Calculated properties

* orthorhombic Cd₂Al₂O₅ (Ima2), in the Ca₂Al₂O₅ lattice: PBEsol (remark: without LO-TO splitting) highest optical phonon frequency at Γ 757 cm^-1
* RbH (P63/mmc): AM05 (remark: without LO-TO splitting) highest optical phonon frequency at Γ 736 cm^-1
* monoclinic Mg₂HgI₆ (C2/m): rVV10 (remark: without LO-TO splitting) highest optical phonon frequency at Γ 223 cm^-1
* orthorhombic carbon subsulfide (C₃S₂) (Cmce), at a pressure of 1 GPa: rVV10 (remark: without LO-TO splitting) highest optical phonon frequency at Γ 2125 cm^-1
* V2WMo (Fm-3m), at 6 GPa: HSEsol (remark: without LO-TO splitting) highest optical phonon frequency at Γ 320 cm^-1
* TaAlB4 (P6/mmm): HSE12s (remark: without LO-TO splitting) highest optical phonon frequency at Γ 1009 cm^-1
* orthorhombic Cu₂CdPbS₂Se₂ (Fmm2), in the Cu₂CdVS₂Se₂ lattice: PBEsol (remark: without LO-TO splitting) highest optical phonon frequency at Γ 354 cm^-1
* monoclinic GaAl₃N₃P (Cm): HISS (remark: without LO-TO splitting) highest optical phonon frequency at Γ 690 cm^-1
* rhombohedral Ba₂CuO₂F (R3̄m): PBEsol (remark: without LO-TO splitting) highest optical phonon frequency at Γ 645 cm^-1
* orthorhombic Sn₃Si₂ (Imm2), ε_[010] = +0.5%, uniaxial: SevenNet-l3i5 (machine-learned potential) (remark: without LO-TO splitting) highest optical phonon frequency at Γ 404 cm^-1
* rhombohedral yttrium orthoaluminate (YAlO₃) (R3̄c), (0001) in-plane biaxial strain of +1.2%: r2SCAN (remark: without LO-TO splitting) highest optical phonon frequency at Γ 760 cm^-1
* Ta3WCo2 (Fmm2): r2SCAN (remark: without LO-TO splitting) highest optical phonon frequency at Γ 353 cm^-1
* monoclinic HgZnSe₂ (Cm): PBEsol (remark: without LO-TO splitting) highest optical phonon frequency at Γ 215 cm^-1
* orthorhombic MgY₂Rh₂ (Immm), at a pressure of 1.5 GPa: HSE06 (remark: without LO-TO splitting) highest optical phonon frequency at Γ 329 cm^-1
* orthorhombic K₂ZnTe₂ (Ibam): PBEsol (remark: without LO-TO splitting) highest optical phonon frequency at Γ 189 cm^-1
* YPt4Ag (F-43m): PBEsol (remark: without LO-TO splitting) highest optical phonon frequency at Γ 260 cm^-1
* rock-salt lead(II) telluride, ε_[111] = +1.2%, uniaxial: SG4 (remark: without LO-TO splitting) highest optical phonon frequency at Γ 53 cm^-1; vs lab value: unstrained PbTe (rock salt, Fm-3m): highest zone-centre phonon 18 cm⁻¹ (5 K, optical spectroscopy)
* Hg5Se3Te2 (R3m), on the lattice of Cd5Se3Te2: PBEsol (remark: without LO-TO splitting) highest optical phonon frequency at Γ 174 cm^-1
* cubic aluminium vanadate (AlVO₄) (F4̄3m): PBEsol (remark: without LO-TO splitting) highest optical phonon frequency at Γ 1033 cm^-1
* rhombohedral LiMgH₃ (R3c), [112̄0]–[11̄00] shear strain: +0.75%: r2SCAN (remark: without LO-TO splitting) highest optical phonon frequency at Γ 1430 cm^-1
* orthorhombic Ba₄ZnCd (Cmmm), (001) in-plane biaxial strain of -1.5%: HSE06 (remark: without LO-TO splitting) highest optical phonon frequency at Γ 96 cm^-1
* VNi5 (C2/m), +1.5% uniaxial strain along [001]: PBEsol (remark: without LO-TO splitting) highest optical phonon frequency at Γ 283 cm^-1
* tetragonal Ta₄AlW₅ (P4/mmm), (001) in-plane biaxial strain of -0.5%: SevenNet-0 (machine-learned potential) (remark: without LO-TO splitting) highest optical phonon frequency at Γ 315 cm^-1
* Cd3Hg2Zn2S7 (R3m): PBEsol (remark: without LO-TO splitting) highest optical phonon frequency at Γ 325 cm^-1